Simulation summary

Within r²SCAN, Hf2 Li10 Mo1 N8 [P2_1] is found to have a holes' distance to the next band at their edge of 0.01 eV and an electrons' least distance to the next band, among the states near their edge of 0.07 eV.
Within r²SCAN, Be2 Cu1 Te4 Tl1 [I-4] is found to have a density of 6.21 g/cm³, an energy above competing phases of 39 meV/atom and a cohesive energy of 3.12 eV/atom.
Within r2SCAN+rVV10, Hg1 O5 Te2 [P2_1/c] is found to have a lowest optical vibration at Γ of 24 cm⁻¹, a highest vibration at Γ, with the longitudinal shift of 795 cm⁻¹ and a least principal static permittivity of 10.01.
Within r²SCAN, wolframite-type indium orthotantalate is found to have a highest vibration at Γ, without the longitudinal shift of 821 cm⁻¹, a strongest Raman line between 120 and 400 cm⁻¹ of 361 cm⁻¹, a scattering efficiency of the strongest Raman line between 120 and 400 cm⁻¹ of 94.4 10⁻⁹ per cm and steradian, a scattering efficiency of all the Raman lines between 120 and 400 cm⁻¹, longitudinal ones aside of 270.8 10⁻⁹ per cm and steradian and a share of the strongest Raman line between 120 and 400 cm⁻¹ in the spectrum's area of 15 %. Experiment gives InTaO4 (P2/c) a highest zone-centre phonon of 829 cm⁻¹ (powder, Raman scattering).
Ag2 Mo1 Sc1 Zr2 [P4/mmm] was studied in r²SCAN, where its density equals 7.60 g/cm³, its cohesive energy equals 4.60 eV/atom and its states at Fermi level equals 0.874 per eV per atom.
Within r²SCAN, LuAlSi [Cmcm] is found to have a volume of 18.3 Å³ per atom.
B1 H1 N1 [P3m1] was studied in r2SCAN+D4, where its density equals 2.41 g/cm³ and its energy above competing phases equals 54 meV/atom.
Within HSE, Al1 H6 La1 [R-3m] is found to have a calculated band gap of 3.36 eV.
Within GGA-PBEsol, Pa1 S1 [Fm-3m] is found to have a phonon-limited resistivity at 300 K of 11.0 μΩ cm.
Be1 Nb1 Si1 [P-6m2] was studied in GGA-PBE, where its formation energy equals -0.41 eV per atom.
K2 Li1 O8 Rb1 S2 [P-3m1] (element: Li) was studied in a learned potential, harmonic, on a structure that the potential relaxed and DFT didn't, where its lowest optical phonon at Γ (negative if imaginary) by a learned potential equals 72 cm⁻¹, its highest phonon at Γ without the LO shift by a learned potential equals 1224 cm⁻¹, its lowest phonon among the waves that double the cell (negative if imaginary) by a learned potential equals 23 cm⁻¹, its most imaginary phonon (negative, or 0 if there is none) by a learned potential equals 0 cm⁻¹, its top of the phonon spectrum by a learned potential equals 1248 cm⁻¹ and its mean phonon frequency by a learned potential equals 425 cm⁻¹.
Within r2SCAN+D4, Hg3GaOF7 [P3m1] is found to have a volume of 15.3 Å³ per atom.
Al2 As2 O7 Rb2 [P-3m1] was studied in r²SCAN, where its magnetic moment equals 0.00 μB per atom.
La3LuSb2 [P-4m2] was studied in r²SCAN, where its formation energy equals -0.98 eV per atom.
Au1 Li3 N6 [P3m1] was studied in r²SCAN (remark: the magnetic order is undecided), where its largest atomic moment equals 0.05 μB, its magnetisation equals 0.04 T, its size of the spin polarisation at Fermi level equals 8 % and its lead of parallel spins over the best other order equals 0.6 meV per magnetic atom.
Mg2Pd5CdPb2 [R3m] was studied in PBEsol, quasi-harmonic to first order, where its mean linear thermal expansion at 300 K by PBEsol equals 18.2 10⁻⁶/K, its mean Grüneisen parameter at 300 K by PBEsol equals 2.59 and its thermal pressure coefficient at 300 K by PBEsol equals 6.04 MPa/K.